DFT results

cubic BaTaO3 (Pm-3m)
functional: PW91
theoretical band gap: 0.00 eV

NiAl (P213), (001) surface, 4.6 Å film
functional: PBE
theoretical band gap: 0.00 eV
lab value: bulk NiAl (CsCl structure, Pm-3m): band gap = 0 eV (metallic, no gap)

cubic InP (F-43m), (110) face, d_slab = 12.6 Å
functional: HSEsol
theoretical band gap: 1.67 eV
lab value: bulk InP (zincblende, F-43m): band gap = 1.34 eV (300 K, direct)

Mg4Se3S (Pm-3m)
functional: GW (G0W0 from PBE)
theoretical band gap: 2.97 eV

Ga3As2P (I-4m2), (100) surface, 10.0 Å film
functional: r2SCAN
theoretical band gap: 1.08 eV

KNa3Te2O6 (P-3)
functional: HSE06@PBE
theoretical band gap: 4.73 eV

MgZn3S3Se (Pm)
functional: HSE06
theoretical band gap: 3.18 eV

rhombohedral BiSb (R3m), (11-20) face, d_slab = 11.2 Å
functional: PBE0@PBE
remark: doubtful: the step to a band edge, which was taken from another method's bands, may not hold here
theoretical band gap: 0.78 eV

NbSSe (P63mc), sheet, 4 layers
functional: LDA
theoretical band gap: 0.00 eV

orthorhombic WSi2 (Fmmm)
functional: SCAN
theoretical band gap: 0.00 eV
lab value: WSi2 (hexagonal, P6222): band gap = 0.4 eV (film, resistivity vs temperature)

rhombohedral InGaS2 (R3m), 2D slab, thickness of 2 layers
functional: HSE06@PBE
theoretical band gap: 2.20 eV

Sn2AsBr (Pmn21)
functional: vdW-DF-cx
theoretical band gap: 0.30 eV

monoclinic MoSTe (Cm), 2D slab, 1-layer-thick film
functional: PBE+D3(BJ)
theoretical band gap: 1.22 eV

orthorhombic GaAl2As3 (Imm2)
functional: HSE06@PBE
theoretical band gap: 1.89 eV

orthorhombic Mg2SnO4 (Pbam)
functional: revTPSS
theoretical band gap: 3.07 eV

tetragonal GaAl2 (I4/mmm), (001) face, d_slab = 17.6 Å
functional: revPBE
theoretical band gap: 0.00 eV

trigonal EuMg2Bi2 (P-3m1)
functional: PBEsol
theoretical band gap: 0.00 eV
lab value: band gap = 0.3 eV (powder, thermal gap from Arrhenius fit of intrinsic resistivity)

CrB4 (Pnnm)
functional: PBE
theoretical band gap: 0.00 eV

InGaSe2 (R3m), sheet, 1 layer
functional: GLLB-SC
theoretical band gap: 2.67 eV

Zr2Rh2BiSb (R3m), (11-20) surface, 9.0 Å film
functional: revPBE
theoretical band gap: 0.24 eV

tetragonal SrTiO3 (I4/mcm), (100) face, d_slab = 11.1 Å
functional: PBE
theoretical band gap: 2.54 eV
lab value: bulk SrTiO3 (perovskite, I4/mcm): band gap = 3.26 eV (single crystal, 3 K, optical absorption)

ceria (CeO2) (Fm-3m), (111) face, d_slab = 9.3 Å
functional: HSE06
theoretical band gap: 3.55 eV
lab value: bulk CeO2 (cubic, Fm-3m): band gap = 3.2 eV

monoclinic GeBiSbTe4 (Pm), 2D slab, 1-layer-thick film
functional: rev-vdW-DF2
theoretical band gap: 0.36 eV
lab value: bulk GeBiSbTe4 (trigonal, R-3m): band gap = 0.2 eV

tetragonal TaTiMo10 (I4/mmm)
functional: TPSS
theoretical band gap: 0.00 eV